{"formula": "CGeSi2", "sg": "P3m1, no. 156", "xc": "DFT-PBEsol", "lattice constant a [Å]": 3.409, "c-axis length [Å]": 5.942, "ρ [g/cc]": 3.909, "mean nearest-neighbour (NN) spacing [Å]": 2.031, "minimum distance from Ge to its nearest neighbors [Å]": 2.276, "d_max from Ge to its first coordination shell [Å]": 2.378}
{"formula": "Cs2PtI6", "sg": "Fm-3m", "xc": "hybrid DFT (HSE06)", "calculated E_gap [eV]": 1.19, "experiment": "optical gap = 1.3 eV (powder, UV-vis-NIR with integrating sphere)"}
{"formula": "Hg2Na", "sg": "P6/mmm, no. 191", "xc": "LAK", "calculated E_gap [eV]": 0.00, "experiment": "band gap = 0 eV (hexagonal, a metal, no gap)"}
{"formula": "ordered Ga0.5In0.5As0.5Sb0.5", "sg": "R3m, no. 160", "case": "+4.5% [0001] uniaxial strain, lateral dimensions fixed", "xc": "SevenNet-0 (machine-learned potential)", "elastic strain energy [meV/atom]": 13.03, "uniaxial tensile stress (negative in compression) [GPa]": 2.984}
{"formula": "Ni3Ta", "sg": "Pmmn, no. 59", "case": "-2.4% axial strain in the [001] direction", "xc": "DFT-PBEsol", "volume per atom [Å³/atom]": 11.8, "experiment": "unstrained Ni3Ta (Pmmn): volume = 12.22 Å³/atom (diffraction)"}
{"formula": "Al2As3In", "sg": "Imm2, no. 44", "xc": "GW (G₀W₀@PBEsol)", "calculated E_gap [eV]": 1.61}
{"formula": "InNa5S2Se2", "sg": "P21, no. 4", "case": "-1% axial strain in the [001] direction", "xc": "DFT-PBEsol", "directional harmonic mean hole mass ⟨1/m_h*⟩⁻¹ [m₀]": 0.560, "elastic strain energy [meV/atom]": 0.171, "uniaxial tensile stress (negative in compression) [GPa]": -0.204}
{"formula": "Al3Co14Tm2", "sg": "R-3m, no. 166", "xc": "DFT-PBE", "formation energy per atom [eV atom⁻¹]": -0.21}
{"formula": "AlO2Rb", "sg": "Fd-3m, no. 227", "xc": "PET-MAD-S 1.6 (machine-learned potential)", "volume per atom [Å³/atom]": 16.1, "experiment": "volume = 15.47 Å³/atom (diffraction)"}
{"formula": "tetragonal PbTiO3", "sg": "P4mm", "case": "-1% biaxial strain in the (001) plane", "xc": "PET-OMat-S (machine-learned potential)", "remark": "doubtful: it relaxed to a cell whose proportions differ from the given one's by over 8%", "elastic strain energy [meV/atom]": 1.463, "average in-plane stress (tensile positive) [GPa]": -1.675}
{"formula": "IrRh2Sn", "sg": "I4/mmm, no. 139", "case": "+1.2% axial strain in the [001] direction", "xc": "DFT-PBE", "calculated E_gap [eV]": 0.00}
{"formula": "cubic O3SnSr", "xc": "LAK", "volume per atom [Å³/atom]": 13.6, "experiment": "O3SnSr (Pnma): volume = 13.07 Å³/atom (diffraction)"}
{"formula": "CdZnSnO4", "sg": "Pmma", "xc": "HSE06@PBE", "calculated minimum direct band gap [eV]": 1.957}
{"formula": "Sr2SnZrO6", "sg": "I4/m", "xc": "rigid-ion Morse (force field)", "lowest optical phonon frequency at Γ (imaginary shown as negative) [cm^-1]": -45.22}
{"formula": "Li7O6V", "sg": "R3, no. 146", "xc": "PBE+U", "volume per atom [Å³/atom]": 8.8}
{"formula": "CuMnO2", "sg": "P-1, no. 2", "case": "-1.5% axial strain in the [001] direction", "xc": "SevenNet-0 (machine-learned potential)", "elastic strain energy [meV/atom]": 0.885, "uniaxial tensile stress (negative in compression) [GPa]": -1.545}